Computed values

1. alpha-GeSe in Pnma, -1.6% biaxial strain in the (100) plane: HSE06@PBE computed min. direct gap 1.151 eV [experimental value: unstrained GeSe (orthorhombic layered, Pnma): smallest direct gap 1.21 eV (300 K, photoreflectance)]
2. indium gallium aluminum phosphide InGaAlP3 in No. 20: DFT (LDA) hole effective mass (harmonic mean over directions) 0.228 mₑ
3. intermetallic MoAl2 in No. 123, +1.5% (001) biaxial strain: EAM (force field) strain-induced change in total energy 2.725 meV/atom, average in-plane normal stress (+ tensile, − compressive) 1.306 GPa
4. hafnium silicide HfSi in No. 63: PET-OMat-S (machine-learned potential) volume per atom 18 A^3/atom [experimental value: HfSi (Pnma): volume 16.97 Å³/atom (diffraction)]
5. rock-salt PbSe in No. 225: DFT-PBE (remark: without LO-TO splitting) highest phonon wavenumber at q = 0 (without LO–TO splitting) 27 cm-1 [experimental value: zone-centre TO phonon 5.4 meV (far-infrared reflection)]
6. InAl2N3 in Cm, -1.6% biaxial strain in the (100) plane: DFT-PBE (remark: doubtful) hole effective mass (harmonic mean over directions) 1.091 mₑ
7. B2 LiAu, sheared by +1.5% between the [001] and [110] axes: DFT-PBEsol (remark: doubtful) mean Fermi speed 8.829 10⁵ m/s
8. NiAu2O4 in I41/a, +1% biaxial strain in the (001) plane: DFT-PBE computed E_gap 0.0 eV
9. NaLi2CuTiSe4 in P-42m: DFT-PBE volume per atom 25 A^3/atom
10. lithium mercury phosphide LiHgP in No. 216: DFT (LDA) B_0 66 GPa
11. Si2GeC in No. 115, uniaxial strain ∥ [110]: -0.8%: DFT-PBEsol N(E) within ~0.2 eV of E_F 0.223 states/eV per atom, mean Fermi speed 5.337 10⁵ m/s
12. chromium molybdenum nitride CrMoN2 in No. 164: SevenNet-l3i5 (machine-learned potential) lowest q = 0 optical phonon frequency ν_opt (minus sign if imaginary) 81.46 cm-1
13. Ga3ScO6 in Cm: DFT-PBE ΔE_f -2.3 eV/atom
14. copper indium aluminum oxide Cu3In2AlO6 in No. 164, -1% (10-10) biaxial strain: DFT-PBEsol m_e* 0.56 mₑ
15. ZrSnO4 in Pnc2: DFT-PBE ΔE_f -2.5 eV/atom
16. intermetallic Ni3Cu in No. 139: EAM (force field) volume per atom 11 A^3/atom